Compound & Symmetry & Case & Theory & Remark & Result & experiment \\
\hline
La$_{2}$CrMoO$_{8}$ & C2, no. 5 & ε = +3% along [001], all other strain components zero & AM05 & - & maximum site-projected spin moment 1.637 μB & - \\
La$_{2}$Mn$_{2}$O$_{3}$S$_{2}$ & I4/mmm, no. 139 & - & PBEsol+SOC & - & maximum site-projected spin moment 4.137 μB; largest orbital moment magnitude on any atom 0.001 μB & - \\
SrVF$_{6}$ & R$\bar{3}$m, no. 166 & - & revPBE0 & - & maximum site-projected spin moment 0.842 μB & - \\
InGaAlVAs$_{4}$ & Pm, no. 6 & - & optB86b-vdW & - & maximum site-projected spin moment 1.829 μB & - \\
Cu$_{2}$NiSnO$_{4}$ & P2/m, no. 10 & - & revPBE0 & - & maximum site-projected spin moment 1.751 μB & - \\
SmYO$_{2}$Br$_{2}$ & Imma, no. 74 & under biaxial strain of -1% in the (001) plane & rVV10 & - & maximum site-projected spin moment 4.939 μB & - \\
Rb$_{2}$MoCl$_{4}$Br$_{2}$ & I4/mmm, no. 139 & - & r2SCAN+SOC & - & maximum site-projected spin moment 1.699 μB; largest orbital moment magnitude on any atom 0.021 μB & - \\
Cs$_{2}$MoOF$_{5}$ & I4mm, no. 107 & -3.6% (001) biaxial strain, out-of-plane dimension fixed & DFT (r2SCAN) & - & maximum site-projected spin moment 0.532 μB; energy difference ΔE with respect to the unstrained lattice 7.231 meV atom⁻¹; ⟨σ$_{∥}$⟩ (tension positive) -1.670 GPa & - \\
gamma-Ni$_{2}$SiO$_{4}$ & - & under biaxial strain of -1.5% in the (111) plane & DFT (r2SCAN) & - & maximum site-projected spin moment 1.681 μB; energy difference ΔE with respect to the unstrained lattice 5.149 meV atom⁻¹; ⟨σ$_{∥}$⟩ (tension positive) -6.003 GPa & Ni2SiO4 (Pnma): ordered moment = 2.08 μB (for Ni, the larger of two sites' moments, at 2 K, by neutron diffraction, on a powder) \\
NaCeS2 & R-3m & - & DFT (r2SCAN) & - & maximum site-projected spin moment 0.993 μB & - \\
MnFe$_{2}$Al$_{3}$ & P4/mmm, no. 123 & at 8 GPa & hybrid DFT (HSE06) & doubtful: the run may have ended in a false, metastable or unconverged electronic or spin state & maximum site-projected spin moment 3.671 μB & - \\
VClBr$_{3}$ & Pmn2$_{1}$, no. 31 & at 4 GPa & SCAN+rVV10 & - & maximum site-projected spin moment 1.070 μB & - \\
Ba2MnTeO6 & Fm-3m & -0.75% biaxial strain in the (001) plane & DFT (r2SCAN) & not the ground state & maximum site-projected spin moment 4.333 μB; energy difference ΔE with respect to the unstrained lattice 0.989 meV atom⁻¹; ⟨σ$_{∥}$⟩ (tension positive) -1.548 GPa & unstrained Ba2MnTeO6 (Fm-3m): ordered moment = 4.34 μB (for Mn, 2.1 K, neutron powder diffraction) \\
CaCoOS & Cmc2$_{1}$, no. 36 & shear strain of +4.5% between the [010] and [100] directions & HISS & - & maximum site-projected spin moment 2.488 μB; energy difference ΔE with respect to the unstrained lattice 4.350 meV atom⁻¹; shearing stress 1.798 GPa & unstrained CaCoOS (P63mc): ordered moment = 2.72 μB (for Co, 8 K, neutron powder diffraction) \\
MnGa$_{2}$S$_{4}$ & P$\bar{3}$m1, no. 164 & - & r2SCAN+rVV10 & not the ground state & maximum site-projected spin moment 4.422 μB & - \\
Hf$_{2}$SnVO$_{8}$ & Cmm2, no. 35 & - & DFT (r2SCAN) & - & maximum site-projected spin moment 0.876 μB & - \\